## L10-ordered FePd
LDA results
N(E) within ~0.2 eV of E<sub>F</sub>: 0.638 states/eV per atom
Fermi-surface average of v<sub>F</sub>: 4.667 10⁵ m/s
spin polarization near the Fermi level: -52.72 %
maximum site-projected spin moment: 2.726 μB
observed: ordered moment 3.01 μB (for Fe, extrapolated from room temperature to 0 K, by neutron diffraction)